First-principles data

formula  space group  case  observed  functional  calculated band gap [eV]
Mo2Ru  Cmme, no. 67  with the lattice vectors of Mo2Ag  -  HSE06  0.00
ZrIr2  Cmmm  on the lattice of TiIr2  unstrained ZrIr2 (Laves, Fd-3m): band gap 0 eV (a metal, no gap)  LDA  0.00
Ca2ZnO3  C2/m  -  -  HSE06  4.68
Cd3S2Te2Zn  P3m1, no. 156  -  -  optB88-vdW+U  0.00
AlB2-type B2Sc  P6/mmm, no. 191  -  band gap 0 eV (a metal, no gap)  r2SCAN+SOC  0.00
Cl2PtTe  P2_1/m, no. 11  -  -  DSH  2.38
BaBiSe3  Imma, no. 74  -  BaBiSe3 (orthorhombic BaBiSe3 type, P212121): band gap 0.9 eV (powder, 300 K, diffuse reflectance)  HSE06  0.00
GaLuSSe2TeZn  P1, no. 1  -  -  TASK  3.15
MgZn4S4Te  R3m  on the lattice of CdZn4S4Te  -  HSE06  1.18
AlB2-type B2Cr  -  +1.5% shear deformation between [1-100] and [11-20]  unstrained B2Cr (P6/mmm): band gap 0 eV (a metal, no gap)  r2SCAN+SOC  0.00
Cd2I3Cl3  C2  -  -  DD-PBE0  4.61
ZrTiGe2O8  Immm  at 5 GPa  -  optB88-vdW  1.41
MgRhZn  Amm2  +3% biaxial strain in the (100) plane  -  rev-vdW-DF2  0.00
A15 SnTa3  -  -3.6% biaxial strain parallel to (001)  unstrained SnTa3 (A15, Pm-3n): band gap 0 eV (a metal, no gap)  PBEsol  0.00
AuPdSb  P2_13, no. 198  -  -  r2SCAN+rVV10  0.00
Cd3O4Zn  Pm-3m, no. 221  -  Cd3O4Zn (alloy, Fm-3m): optical gap 2.8 eV  vdW-DF3-opt2  0.00
Nb3S10V  Pm, no. 6  -  -  r2SCAN0  1.74
Na2MgHgF6  R3  +1% uniaxial strain along [1-100]  -  HSEsol  4.91
Ga2Hf2La  I4/mmm, no. 139  -  -  MS-PBEl  0.00
AsOYZn  R-3m, no. 166  -  AsOYZn (P4/nmm): band gap 1.9 eV (optical)  LDA (VWN)  0.61
Ag2Al2SSe2Te  C2, no. 5  -  -  MS2  1.70
La2NiSi3  Pmm2, no. 25  -  -  HSE06  0.00
Ga2SSe  R3m, no. 160  ε_[1-100] = -0.5%, uniaxial  -  DD-RSH-CAM+SOC  2.25
orthorhombic perovskite InLaO3  -  ε_[100] = -1.5%, uniaxial  -  HSE06  4.36